First-principles data

formula	space group	experimental value	method	result
La₅SbS₄	Immm	-	r2SCAN+rVV10	unscreened intraband plasma energy 4.39 eV; smallest principal value of unscreened ħω_p 3.54 eV; lowest plasmon energy 11.45 eV; solar absorptance of an opaque sample 50 %; luminous transmittance T_lum for a 10 nm thin film 68 %; spectral width of the indefinite-permittivity range 0.00 eV
Zr6Rh5Pd	Immm	-	r²SCAN	unscreened intraband plasma energy 4.93 eV; smallest principal value of unscreened ħω_p 4.29 eV; lowest plasmon energy 11.55 eV; plasmonic quality factor −ε_1/ε_2 at 633 nm 0.55; solar absorptance of an opaque sample 38 %; luminous transmittance T_lum for a 10 nm thin film 46 %
Cu2Au2Ga	Cmc21	-	r²SCAN	unscreened intraband plasma energy 6.05 eV; smallest principal value of unscreened ħω_p 4.83 eV; plasmonic quality factor −ε_1/ε_2 at 633 nm 0.63; solar absorptance of an opaque sample 28 %; luminous transmittance T_lum for a 10 nm thin film 24 %; spectral width of the indefinite-permittivity range 0.00 eV
ScMgPd₂Ga₂	P3̄m1	-	r²SCAN	unscreened intraband plasma energy 6.25 eV; lowest plasmon energy 13.47 eV; plasmonic quality factor −ε_1/ε_2 at 633 nm 0.70; solar absorptance of an opaque sample 34 %; luminous transmittance T_lum for a 10 nm thin film 41 %; spectral width of the indefinite-permittivity range 0.00 eV
Y8Sn3BiTe4	R-3m	-	r2SCAN+rVV10	unscreened intraband plasma energy 2.73 eV; lowest plasmon energy 15.00 eV; solar absorptance of an opaque sample 61 %; luminous transmittance T_lum for a 10 nm thin film 37 %; spectral width of the indefinite-permittivity range 0.00 eV; avg. Im ε_inter for λ from 800 to 2500 nm 8.3
FeRh₄Ge₂	R3̄m	-	r²SCAN	unscreened intraband plasma energy 4.00 eV; smallest principal value of unscreened ħω_p 3.79 eV; lowest plasmon energy 20.18 eV; solar absorptance of an opaque sample 45 %; luminous transmittance T_lum for a 10 nm thin film 19 %; spectral width of the indefinite-permittivity range 0.00 eV
Sc₅Ir₆In	Immm	-	r²SCAN	unscreened intraband plasma energy 2.12 eV; smallest principal value of unscreened ħω_p 2.03 eV; lowest plasmon energy 13.26 eV; plasmonic quality factor −ε_1/ε_2 at 633 nm 0.43; solar absorptance of an opaque sample 40 %; luminous transmittance T_lum for a 10 nm thin film 37 %
Pd₂Cu₄Au₃	C2/m	-	r²SCAN	unscreened intraband plasma energy 6.67 eV; smallest principal value of unscreened ħω_p 6.33 eV; plasmonic quality factor −ε_1/ε_2 at 633 nm 0.58; solar absorptance of an opaque sample 31 %; luminous transmittance T_lum for a 10 nm thin film 31 %; spectral width of the indefinite-permittivity range 0.00 eV
RhGa₆	C2/c	-	r²SCAN	unscreened intraband plasma energy 5.05 eV; smallest principal value of unscreened ħω_p 4.34 eV; lowest plasmon energy 14.92 eV; plasmonic quality factor −ε_1/ε_2 at 633 nm 0.29; solar absorptance of an opaque sample 30 %; luminous transmittance T_lum for a 10 nm thin film 12 %
MgNi₃Ge₂	P6₃/mmc	-	r²SCAN	unscreened intraband plasma energy 5.45 eV; smallest principal value of unscreened ħω_p 4.12 eV; lowest plasmon energy 17.61 eV; plasmonic quality factor −ε_1/ε_2 at 633 nm 0.22; solar absorptance of an opaque sample 39 %; luminous transmittance T_lum for a 10 nm thin film 30 %
Ni₂RhPdSi₂	P4mm	-	r²SCAN	unscreened intraband plasma energy 3.79 eV; smallest principal value of unscreened ħω_p 3.48 eV; lowest plasmon energy 19.20 eV; solar absorptance of an opaque sample 49 %; luminous transmittance T_lum for a 10 nm thin film 23 %; spectral width of the indefinite-permittivity range 0.00 eV
ScHfRuCu	P4mm	-	r²SCAN	unscreened intraband plasma energy 5.00 eV; smallest principal value of unscreened ħω_p 4.63 eV; lowest plasmon energy 13.09 eV; solar absorptance of an opaque sample 47 %; luminous transmittance T_lum for a 10 nm thin film 28 %; spectral width of the indefinite-permittivity range 0.00 eV
CaNi₅P₂	Immm	-	r²SCAN	unscreened intraband plasma energy 3.22 eV; smallest principal value of unscreened ħω_p 3.06 eV; plasmonic quality factor −ε_1/ε_2 at 633 nm 0.29; solar absorptance of an opaque sample 42 %; luminous transmittance T_lum for a 10 nm thin film 32 %; avg. Im ε_inter for λ from 800 to 2500 nm 36
Y₅AsS₄	Immm	-	r²SCAN	unscreened intraband plasma energy 5.69 eV; smallest principal value of unscreened ħω_p 5.10 eV; lowest plasmon energy 2.40 eV; width of the transparency window above the plasmon 0.00 eV; plasmonic quality factor −ε_1/ε_2 at 633 nm 2.8; solar absorptance of an opaque sample 32 %
LaAu₆Al₃	P1	-	r²SCAN	unscreened intraband plasma energy 3.91 eV; smallest principal value of unscreened ħω_p 3.25 eV; lowest plasmon energy 11.22 eV; plasmonic quality factor −ε_1/ε_2 at 633 nm 0.39; solar absorptance of an opaque sample 37 %; luminous transmittance T_lum for a 10 nm thin film 24 %
YRh₂Zn₃	Cmcm	-	r²SCAN	unscreened intraband plasma energy 4.25 eV; smallest principal value of unscreened ħω_p 3.01 eV; lowest plasmon energy 12.96 eV; plasmonic quality factor −ε_1/ε_2 at 633 nm 0.28; solar absorptance of an opaque sample 40 %; luminous transmittance T_lum for a 10 nm thin film 30 %
HfRh₄	I4/m	-	r²SCAN	unscreened intraband plasma energy 3.74 eV; smallest principal value of unscreened ħω_p 3.62 eV; lowest plasmon energy 10.28 eV; plasmonic quality factor −ε_1/ε_2 at 633 nm 0.33; solar absorptance of an opaque sample 30 %; luminous transmittance T_lum for a 10 nm thin film 10 %
Ni₃CuAl₂	Cmmm	-	r²SCAN	unscreened intraband plasma energy 4.56 eV; smallest principal value of unscreened ħω_p 3.35 eV; lowest plasmon energy 19.08 eV; plasmonic quality factor −ε_1/ε_2 at 633 nm 0.46; solar absorptance of an opaque sample 39 %; luminous transmittance T_lum for a 10 nm thin film 31 %
Sc₃Mo₄	I4/mmm	-	r²SCAN	unscreened intraband plasma energy 4.05 eV; smallest principal value of unscreened ħω_p 2.35 eV; lowest plasmon energy 11.12 eV; solar absorptance of an opaque sample 41 %; luminous transmittance T_lum for a 10 nm thin film 17 %; spectral width of the indefinite-permittivity range 0.00 eV
Y₄Pt₃Ga₁₆	P4/mmm	-	r²SCAN	unscreened intraband plasma energy 3.42 eV; smallest principal value of unscreened ħω_p 2.18 eV; lowest plasmon energy 14.33 eV; plasmonic quality factor −ε_1/ε_2 at 633 nm 0.05; solar absorptance of an opaque sample 39 %; luminous transmittance T_lum for a 10 nm thin film 16 %
TaNi2TeSe2	P21/m	-	r2SCAN+rVV10	unscreened intraband plasma energy 1.84 eV; smallest principal value of unscreened ħω_p 1.03 eV; lowest plasmon energy 19.17 eV; solar absorptance of an opaque sample 61 %; luminous transmittance T_lum for a 10 nm thin film 35 %; spectral width of the indefinite-permittivity range 0.00 eV
Ca₆Au₅P	Immm	-	r²SCAN	unscreened intraband plasma energy 3.77 eV; smallest principal value of unscreened ħω_p 2.87 eV; lowest plasmon energy 10.82 eV; plasmonic quality factor −ε_1/ε_2 at 633 nm 0.42; solar absorptance of an opaque sample 41 %; luminous transmittance T_lum for a 10 nm thin film 39 %
Ba₃Al₂SnGe	Imm2	-	r²SCAN	unscreened intraband plasma energy 1.98 eV; smallest principal value of unscreened ħω_p 0.60 eV; lowest plasmon energy 0.59 eV; width of the transparency window above the plasmon 0.00 eV; solar absorptance of an opaque sample 59 %; luminous transmittance T_lum for a 10 nm thin film 30 %
Nb₅W₄Al	P4/mmm	-	r²SCAN	unscreened intraband plasma energy 4.48 eV; smallest principal value of unscreened ħω_p 3.11 eV; lowest plasmon energy 15.24 eV; plasmonic quality factor −ε_1/ε_2 at 633 nm 0.13; solar absorptance of an opaque sample 36 %; luminous transmittance T_lum for a 10 nm thin film 17 %
CaIrPdSn₂	P4/nmm	-	r²SCAN	unscreened intraband plasma energy 4.35 eV; smallest principal value of unscreened ħω_p 3.21 eV; lowest plasmon energy 12.31 eV; plasmonic quality factor −ε_1/ε_2 at 633 nm 0.97; solar absorptance of an opaque sample 35 %; luminous transmittance T_lum for a 10 nm thin film 43 %
Sc₃MgAg₄	P4/mmm	-	r²SCAN	unscreened intraband plasma energy 4.85 eV; smallest principal value of unscreened ħω_p 4.76 eV; lowest plasmon energy 11.01 eV; plasmonic quality factor −ε_1/ε_2 at 633 nm 0.35; solar absorptance of an opaque sample 39 %; luminous transmittance T_lum for a 10 nm thin film 40 %
Nb₄NiP	P4/mcc	-	r²SCAN	unscreened intraband plasma energy 2.94 eV; smallest principal value of unscreened ħω_p 2.60 eV; lowest plasmon energy 20.07 eV; solar absorptance of an opaque sample 38 %; luminous transmittance T_lum for a 10 nm thin film 14 %; spectral width of the indefinite-permittivity range 0.00 eV
SrPtAu11	C2/m	-	r²SCAN	unscreened intraband plasma energy 4.99 eV; smallest principal value of unscreened ħω_p 3.85 eV; plasmonic quality factor −ε_1/ε_2 at 633 nm 0.53; solar absorptance of an opaque sample 36 %; luminous transmittance T_lum for a 10 nm thin film 32 %; spectral width of the indefinite-permittivity range 0.00 eV
MgNi3C	Pm-3m	plasma energy 2.11 eV (polycrystal, 300 K, Drude-Lorentz fit to infrared conductivity)	r²SCAN	unscreened intraband plasma energy 3.43 eV; lowest plasmon energy 16.39 eV; plasmonic quality factor −ε_1/ε_2 at 633 nm 0.01; solar absorptance of an opaque sample 46 %; luminous transmittance T_lum for a 10 nm thin film 35 %; avg. Im ε_inter for λ from 800 to 2500 nm 33
La₂GaAl₂Si	P6̄m2	-	r²SCAN	unscreened intraband plasma energy 3.64 eV; smallest principal value of unscreened ħω_p 3.10 eV; lowest plasmon energy 13.33 eV; solar absorptance of an opaque sample 49 %; luminous transmittance T_lum for a 10 nm thin film 25 %; spectral width of the indefinite-permittivity range 0.00 eV
ScNi4Sn	F-43m	-	r²SCAN	unscreened intraband plasma energy 3.08 eV; lowest plasmon energy 14.64 eV; solar absorptance of an opaque sample 41 %; luminous transmittance T_lum for a 10 nm thin film 19 %; avg. Im ε_inter for λ from 800 to 2500 nm 41
Zr4IrBi2	I4/mcm	-	r²SCAN	unscreened intraband plasma energy 2.07 eV; smallest principal value of unscreened ħω_p 1.52 eV; lowest plasmon energy 15.43 eV; solar absorptance of an opaque sample 49 %; luminous transmittance T_lum for a 10 nm thin film 26 %; spectral width of the indefinite-permittivity range 0.00 eV